Simulation summary

Calculations on a sheet of 2H-SnS2 (P-3m1) (2 layers) with PBE+D3(BJ) yield a calculated band gap E_g of 1.53 eV. Experimentally, SnS2 (P-3m1) has a band gap of 2.27 eV (monolayer).
Calculations on Ge replacing In (GeIn) (site 2 of 2) in a sheet of Ga₂InSe₃ (16.7% Ge) with DFT (PBEsol) yield a work function Φ of 4.14 eV.
Calculations on Ge replacing Sn (GeSn) (site 2 of 5) in NaSn₂ (C2/m) (1 in 16) with DFT (r2SCAN) yield a density of electronic states g(E) within roughly 0.4 eV on either side of the Fermi level of 0.129 states/eV per atom.
Calculations on a (010) slab of orthorhombic silver sulphate (Fddd) (8.5 Å film) with HSE06@PBE yield an E_vac − E_CBM of 4.51 eV.
Calculations on AgAsCdO₄ (Cmcm) with DFT (r2SCAN) yield a conduction-band effective mass of 0.27 m₀.
Calculations on MnP-type zirconium monotelluride with PET-OMat-S (machine-learned potential) yield a volume of 24.7 A^3/atom. As measured, it has a volume of 24.20 Å³/atom (293 K, diffraction).
Calculations on a neutral monovacancy (VPt) in platinum (27-atom cell, from the pure elements) with DFT (r2SCAN) yield a ΔE_f of 0.55 eV. Experimentally, Pt (fcc, Fm-3m) has a vacancy formation energy of 1.51 eV (monovacancy, quenching).
With hybrid DFT (HSE06), we obtain for neutral antisite Se on the Te sublattice (SeTe) in Cd₄S₂SeTe (Pm) (32-atom cell) a calculated largest energy gap near the Fermi level of 1.362 eV and a calculated energy gap between occupied and unoccupied states of 1.362 eV.
With DFT (PBE), we obtain for AuMg₃ (P6₃/mmc) a lattice parameter a of 6.098 Å, a unit-cell parameter c of 4.813 Å, a mass per unit volume of 5.782 g/cc, a mean nearest-neighbour (NN) spacing of 2.948 Å and an average nearest-neighbor distance around Au (CN = 12) of 2.999 Å. Measurements on it find a = 4.64 Å (hP8).
With DFT (PBEsol), we obtain for a neutral As vacancy in Al2PAs (R3m) (under +4.5% of biaxial strain in the (0001) plane ({111} on the underlying cubic axes), 28-atom cell) a mean outward displacement of first-shell atoms from the defect site of -0.155 Å and a maximum atomic displacement in the host lattice of 0.470 Å.
Calculations on Ni4Si3Ge (Pm) with DFT (PBE) yield a formation enthalpy of -0.45 eV/atom.
With PET-MAD-S 1.6 (machine-learned potential), we obtain for ordered PdGe₀.₅Si₀.₅ (Pmc2₁) a Voigt–Reuss–Hill shear modulus of 56.86 GPa, an E_Hill of 149.3 GPa and a largest normal-mode wavenumber at the simulation cell's Brillouin-zone center of 333.9 cm-1.